First-principles data

At the SevenNet-l3i5 (machine-learned potential) level, RbZn2BO3F2 (R32, #155) (remark: without LO-TO splitting) shows a maximum zone-center phonon frequency (no LO-TO splitting) of 1228 cm^-1.

According to PET-MAD-S 1.6 (machine-learned potential), RbLiPb2Cl6 (P4/mmm, #123) (remark: without LO-TO splitting) has a maximum zone-center phonon frequency (no LO-TO splitting) of 262 cm^-1.

According to GGA-PBE, GeHfO4 (Cmmm, #65) (remark: without LO-TO splitting) has a maximum zone-center phonon frequency (no LO-TO splitting) of 774 cm^-1.

According to SevenNet-0 (machine-learned potential), Mg2HfNbO6 (P4/mmm, #123) (remark: without LO-TO splitting) has a maximum zone-center phonon frequency (no LO-TO splitting) of 709 cm^-1.

At the PET-OMat-S (machine-learned potential) level, Fe4Ni (I4/mmm, #139) (remark: without LO-TO splitting) shows a maximum zone-center phonon frequency (no LO-TO splitting) of 297 cm^-1.

According to LDA, w-InN (remark: without LO-TO splitting) has a maximum zone-center phonon frequency (no LO-TO splitting) of 577 cm^-1. In the lab, InN (F-43m) shows a highest zone-centre phonon of 457 cm⁻¹ (film, Raman scattering).

At the Tersoff (force field) level, GeSi3 (P2/m) (-0.8% biaxial strain in the (100) plane) (remark: without LO-TO splitting) shows a maximum zone-center phonon frequency (no LO-TO splitting) of 529 cm^-1. Measurements on Si0.75Ge0.25 (diamond-type random alloy, Fd-3m) find a highest zone-centre phonon of 502 cm⁻¹ (film, 300 K, Raman scattering).

According to MACE-MPA-0 (machine-learned potential), Al2Sc5N7 (I-4m2, #119) (remark: without LO-TO splitting) has a maximum zone-center phonon frequency (no LO-TO splitting) of 667 cm^-1.

At the SevenNet-l3i5 (machine-learned potential) level, SbTe (Fm-3m, #225) (remark: without LO-TO splitting) shows a maximum zone-center phonon frequency (no LO-TO splitting) of 38 cm^-1.

At the MACE-MPA-0+D3(BJ) (machine-learned potential) level, K2LaLuTe4 (C2/m, #12) (remark: without LO-TO splitting) shows a maximum zone-center phonon frequency (no LO-TO splitting) of 144 cm^-1.

At the PET-OMat-S (machine-learned potential) level, Ru2GeSi (P2_1, #4) (remark: without LO-TO splitting) shows a maximum zone-center phonon frequency (no LO-TO splitting) of 409 cm^-1.

According to GGA-PBE, α-GeTe (R3m) (-1% biaxial strain in the (0001) plane) (remark: without LO-TO splitting) has a maximum zone-center phonon frequency (no LO-TO splitting) of 149 cm^-1. In experiments on unstrained GeTe (rhombohedral, R3m), the highest zone-centre phonon is 140 cm⁻¹ (A1 mode, Raman).